Calculations on a neutral gold vacancy defect in LaAuOS [Cmme, orthorhombic] (32-atom supercell, referenced to the pure elements) with MS0 (remark: doubtful: it includes the strain energy of another functional's geometry) yield a formation energy of 0.51 eV.
Calculations on ZnCd4S5 [I-4, tetragonal] with hybrid DFT (HSE06) yield a theoretical band gap of 2.30 eV.
Calculations on a 2D form of AsS2 [C2, monoclinic] (layer count 3) with HSE06+D3 yield an ionization potential of 6.21 eV.
Calculations on a (110) slab of Sc5RuPd4 [P4/mmm, tetragonal] (film thickness 4.6 Å) with BEEF-vdW (remark: doubtful: it includes the strain energy of another functional's geometry) yield a surface energy of 1.32 J/m².
With DFT (r2SCAN), we obtain for a (110) slab of Hf5Ru4Ni [P4/mmm, tetragonal] (film thickness 6.8 Å) a surface energy of 2.31 J/m².
Calculations on BaLaO [P4/nmm, tetragonal] with HSEsol yield a density of states within about 0.4 eV of the Fermi level of 0.885 states/eV per atom.
With PBEsol+DMFT, we obtain for rhombohedral LaNiO3 a largest lasting moment of a d shell in the paramagnet of 0.536 μB, a largest instantaneous moment of a d shell of 1.341 μB and a mass enhancement of the quasiparticles of 2.622.
With PBEsol+DMFT, we obtain for a (100) slab of Ni8In [I4/mmm, tetragonal] (film thickness 7.6 Å) a largest lasting moment of a d shell in the paramagnet of 0.660 μB, a largest instantaneous moment of a d shell of 1.036 μB and a mass enhancement of the quasiparticles of 2.818.
Calculations on Mg2AlNb6C3 [Cm] with r2SCAN+SOC yield a theoretical band gap of 0.00 eV.
With rev-vdW-DF2, we obtain for the (110) surface of WRh8 [I4/mmm] (11.4 Å film) (remark: doubtful: it includes the strain energy of another functional's geometry) a surface energy of 2.67 J/m².
As measured, Rb2PdH4 (P42/mnm) has a volume of 20.60 Å³/atom (diffraction). Calculations on Rb2PdH4 [P42/mnm, tetragonal] with DFT-PBEsol yield a volume of 20.3 Å³ per atom.
With DFT (r2SCAN), we obtain for a (010) slab of Sc6Te2Se [C2/m, monoclinic] (film thickness 5.7 Å) a density of states within about 0.2 eV of the Fermi level of 1.006 states/eV per atom.